Computed values

[N12-SX] tetragonal Ba2Pb4HfO8 (No. 139), P = 9 GPa: calculated band gap = 1.79 eV
[HSE06] PbSnCuSe3 (P21/m) (remark: doubtful: it includes the strain energy of another functional's geometry): heat of formation = -0.38 eV atom⁻¹
[r2SCAN] tetragonal Sr2NiO3Cl (No. 129): heat of formation = -2.35 eV atom⁻¹
[r2SCAN+D3(BJ)] HfZrTaS6 (P3m1): volumetric mass density = 5.558 g/cc, average nearest-neighbor distance ⟨dNN⟩ = 2.520 Å, lattice parameter a = 3.552 Å, c-axis lattice parameter = 17.59 Å, ⟨d⟩ from the S site to its 3 NNs = 2.520 Å
[HSE06+D3(BJ)] orthorhombic C5H6IN3O2 (No. 19), P = 0.5 GPa: cell volume per atom = 11.7 A^3/atom [observed: C5H6IN3O2 (P212121) at ambient pressure: volume 12.28 Å³/atom (173 K, diffraction)]
[r2SCAN] Zr2Ta2FeCo (P4212): heat of formation = -0.01 eV atom⁻¹
[PBEsol] monoclinic Sc5HfN5 (No. 12), P = 6 GPa: density of electronic states g(E) within roughly 0.4 eV on either side of the Fermi level = 0.271 states/eV per atom
[r2SCAN+rVV10] trigonal GePbC2 (No. 156), P = 1 GPa: calculated band gap = 0.00 eV